DFT results

rock-salt CsBr (Fm-3m), -3% biaxial strain in the (001) plane | GW (G0W0 from LDA) | computed minimum vertical band gap 6.612 eV; vs experiment: unstrained CsBr (Pm-3m): band gap = 7.3 eV
cubic perovskite O3PbSn, uniaxially strained by +2% along [001] | HSE06@PBE | computed minimum vertical band gap 4.025 eV; vs experiment: unstrained O3PbSn (Fd-3m): band gap = 2.8 eV (powder, UV-vis diffuse reflectance)
Zn2NBr (P3m1) | PET-OMAD-S+D3(BJ) (machine-learned potential) | minimum optical phonon frequency ω_min at the Γ point (imaginary modes negative) 65.47 cm-1
pyrophanite (MnTiO3) (R-3), -1.5% biaxial strain in the (0001) plane | PET-OMat-S (machine-learned potential) | strain energy per atom 5.545 meV per atom | mean in-plane normal stress in the tension-positive convention -5.327 GPa
ordered In0.2Ga0.8P0.6As0.4 (R3m) | MACE-MPA-0+D3(BJ) (machine-learned potential) (remark: without LO-TO splitting) | highest optical phonon frequency at Γ 369 cm-1
Hg7S6Se (Imm2) | PET-OMat-S (machine-learned potential) | G_VRH 16.67 GPa | Hill-averaged Young's modulus 44.75 GPa | VRH Poisson's ratio 0.342 | polycrystalline longitudinal sound velocity 3.103 km s⁻¹ | shear sound speed (polycrystalline) 1.519 km s⁻¹ | elastic Debye temperature θD 168.3 K
Cd7Se2Te5 (R3m) | DFT (PBE) (remark: doubtful: the gap is so narrow that the bands may be inverted) | CBM effective mass 0.04 m_0
ordered Hg0.5Zn0.5Se (P3m1), with the lattice vectors of HgZnS2 | PBE0 | computed band-gap energy 1.44 eV
ordered Ga0.5Al0.5Sb (P-4m2) | SevenNet-l3i5 (machine-learned potential) (remark: without LO-TO splitting) | highest optical phonon frequency at Γ 270 cm-1
ordered Zr0.5Ti0.5N (P4/mmm), -1.5% [001] uniaxial strain, lateral dimensions fixed | DFT-LDA | computed band-gap energy 0.00 eV
HfZrSi2O8 (I-4m2), -4.5% biaxial strain in the (110) plane | r2SCAN meta-GGA | hole eff. mass (directional harmonic avg.) 2.721 m_0
Al2GaO6Y (R32), ordered, space group R3, 75% unlike pairs | DFT (PBE) | formation energy per atom -2.76 eV atom⁻¹
HfNbO8Ta2 (Imm2) | DFT (PBE) | electronic density of states near the Fermi level (within about 0.4 eV) 0.376 states/eV per atom
AuBiHg2 (F-43m) | r2SCAN meta-GGA | unit cell dimension a 7.277 angstrom | theoretical density 13.91 g/cc | ⟨dNN⟩ 3.151 angstrom
IrPdSi2 (P21/m) | SCAN | electronic density of states near the Fermi level (within about 0.2 eV) 0.218 states/eV per atom
ordered ZnS0.5Se0.5 (R3m) | HSE06@PBE | computed minimum vertical band gap 2.371 eV
In5AlN6 (P31m) | r2SCAN meta-GGA | volume 14.6 Å³/atom
Ti3NbC4 (P-43m), -1% uniaxial strain along [110] | GFN1-xTB (tight binding) | strain energy per atom 0.303 meV per atom | σ (uniaxial, tension positive) -0.882 GPa
Ga2InN3 (Cm), -1% (001) biaxial strain | PET-OMAD-S (machine-learned potential) | strain energy per atom 2.117 meV per atom | mean in-plane normal stress in the tension-positive convention -2.720 GPa
ordered Ti0.5Zr0.5O2 (Cmmm) | DFT (PBEsol) | volume 11.5 Å³/atom
IrMo4Nb2Pt (Pm), uniaxially strained by +1.6% along [010] | PET-OMAD-S (machine-learned potential) | volume 15.8 Å³/atom
ordered Si0.5Ge2.5N4 (Pm), -0.75% (010) biaxial strain | PET-OMat-S (machine-learned potential) | strain energy per atom 1.801 meV per atom | mean in-plane normal stress in the tension-positive convention -3.130 GPa
GeIn2MgO6 (P-6m2), under an applied pressure of 2 GPa | DFT-LDA | computed band-gap energy 0.16 eV
AlN3Y2 (C2/m) | HSEsol | computed band-gap energy 1.55 eV